{"formula": "cubic TiMnNiAl", "sg": "F-43m", "xc": "GGA-PBEsol", "minimum optical phonon frequency ω_min at the Γ point (imaginary modes negative) [cm-1]": 253.5}
{"formula": "tetragonal PdIn2", "sg": "I4/mcm", "xc": "HSE06 hybrid DFT", "remark": "without LO-TO splitting", "highest Γ-point phonon frequency [cm-1]": 191}
{"formula": "zircon-type LuPO4", "case": "under uniaxial strain of -1.5% in the [001] direction", "xc": "GGA-PBEsol", "V/N [Å³/atom]": 11.4, "measured": "unstrained LuPO4 (I41/amd): volume = 11.40 Å³/atom (diffraction)"}
{"formula": "ZnGeN2", "sg": "I-42d", "xc": "PET-MAD-S 1.6 (machine-learned potential)", "minimum optical phonon frequency ω_min at the Γ point (imaginary modes negative) [cm-1]": 176.1}
{"formula": "hexagonal LaNbSi3", "sg": "P6_3/mmc", "xc": "r2SCAN meta-GGA", "phonon-limited basal-plane resistivity at 300 K [μΩ·cm]": 64.17, "phonon-limited electrical resistivity ρc at 300 K [μΩ·cm]": 48.71, "λep": 0.671, "electronic MFP λe (T = 300 K) [nm]": 4.486}
{"formula": "rhombohedral Zn7S5SeTe", "sg": "R3m", "xc": "GGA-PBEsol", "V/N [Å³/atom]": 17.1}
{"formula": "orthorhombic Zn2CdSe3", "sg": "I2_12_12_1", "xc": "HSE06 hybrid DFT", "V/N [Å³/atom]": 22.4}
{"formula": "Sc3Bi2S", "sg": "Immm", "xc": "DFT-LDA", "V/N [Å³/atom]": 22.3}
{"formula": "cubic WFeCoSi", "sg": "F-43m", "xc": "r2SCAN meta-GGA", "remark": "without LO-TO splitting", "highest Γ-point phonon frequency [cm-1]": 300}
{"formula": "antiperovskite Sr3SnO", "sg": "Pm-3m", "case": "-2.4% (001) biaxial strain", "xc": "r2SCAN+SOC", "V/N [Å³/atom]": 26.3}
{"formula": "orthorhombic ordered CsCuClI0.5Br0.5", "sg": "Amm2", "case": "under uniaxial strain of +1.5% in the [001] direction", "xc": "HSE06 hybrid DFT", "minimum optical phonon frequency ω_min at the Γ point (imaginary modes negative) [cm-1]": 36.19}
{"formula": "ZrIrSi", "sg": "Pnma", "xc": "DFT-LDA", "V/N [Å³/atom]": 15.5}
{"formula": "rhombohedral Zr2ZnN", "sg": "R-3m", "xc": "HSE06 hybrid DFT", "minimum optical phonon frequency ω_min at the Γ point (imaginary modes negative) [cm-1]": 122.3}
{"formula": "rhombohedral Ba2Li3Ge", "sg": "R-3m", "xc": "GGA-PBEsol", "minimum optical phonon frequency ω_min at the Γ point (imaginary modes negative) [cm-1]": 58.49}
{"formula": "trigonal Zn2TiO4", "sg": "P-3m1", "xc": "HSE06 hybrid DFT", "formation energy from the elements [eV atom⁻¹]": -2.09, "measured": "Zn2TiO4 (Fd-3m): formation enthalpy = -1650 kJ/mol (298 K)"}
{"formula": "cubic MgYPdRh", "sg": "F-43m", "xc": "r2SCAN meta-GGA", "V/N [Å³/atom]": 18.1}
{"formula": "tetragonal Ti3WRu2", "sg": "P4/mmm", "xc": "BLYP", "V/N [Å³/atom]": 15.7}
{"formula": "rhombohedral Ta2V3Mn", "sg": "R-3m", "xc": "HSE06 hybrid DFT", "V/N [Å³/atom]": 14.3}
{"formula": "trigonal CV2", "sg": "P-3m1", "case": "under uniaxial strain of -1.2% in the [11-20] direction", "xc": "PET-MAD-S 1.6 (machine-learned potential)", "V/N [Å³/atom]": 10.7, "measured": "unstrained CV2 (Pbcn): volume = 10.99 Å³/atom (diffraction)"}
{"formula": "Cu2ZnI2Cl2", "sg": "Cmm2", "xc": "PET-OMat-S+D3(BJ) (machine-learned potential)", "formation energy from the elements [eV atom⁻¹]": -0.69}
{"formula": "orthorhombic ordered In0.25Al0.75N", "sg": "Amm2", "case": "-1.5% (001) biaxial strain", "xc": "HSE06 hybrid DFT", "calculated direct band gap [eV]": 3.196}
{"formula": "rhombohedral ordered BaS0.5Se0.5", "sg": "R-3m", "xc": "HSE06 hybrid DFT", "calculated band-gap energy [eV]": 2.94}
{"formula": "cubic CdS", "sg": "F-43m", "case": "shear strain of +3% between the [110] and [001] directions", "xc": "GW (G0W0@r2SCAN)", "calculated band-gap energy [eV]": 2.17, "measured": "unstrained CdS (zincblende, F-43m): band gap = 2.4 eV (300 K, direct)"}
{"formula": "L12 YTl3", "xc": "PET-OMAD-S (machine-learned potential)", "G_VRH [GPa]": 21.00, "E_VRH [GPa]": 55.74, "stiffness matrix element C11 [GPa]": 74.07, "stiffness matrix element C12 [GPa]": 43.70, "stiffness matrix element C44 [GPa]": 26.09, "VRH Poisson's ratio": 0.327}
{"formula": "CaSnS3", "sg": "R-3c", "xc": "HSE06 hybrid DFT", "formation energy from the elements [eV atom⁻¹]": -0.99}
{"formula": "triclinic HgSc2SeTe3", "sg": "P1", "xc": "DFT-LDA", "calculated direct band gap [eV]": 1.230}
{"formula": "B2 PdIn", "case": "-1% (111) biaxial strain", "xc": "r2SCAN meta-GGA", "V/N [Å³/atom]": 17.3}
{"formula": "tetragonal ordered ZnSn0.5Si0.5As2", "sg": "I-42m", "xc": "HSE06 hybrid DFT", "V/N [Å³/atom]": 23.4}
{"formula": "tetragonal Hf2WRu", "sg": "P4/mmm", "xc": "rSCAN", "formation energy from the elements [eV atom⁻¹]": -0.35}
{"formula": "tetragonal ordered Zr0.5Hf1.5Ta", "sg": "P4/mmm", "xc": "SevenNet-0 (machine-learned potential)", "remark": "without LO-TO splitting", "highest Γ-point phonon frequency [cm-1]": 101}
{"formula": "Ti4RhCu3", "sg": "P4mm", "xc": "GGA-PBEsol", "remark": "without LO-TO splitting", "highest Γ-point phonon frequency [cm-1]": 303}
{"formula": "monoclinic BeCu2GeTe2Se2", "sg": "C2", "xc": "r2SCAN+D3(BJ)", "V/N [Å³/atom]": 22.5}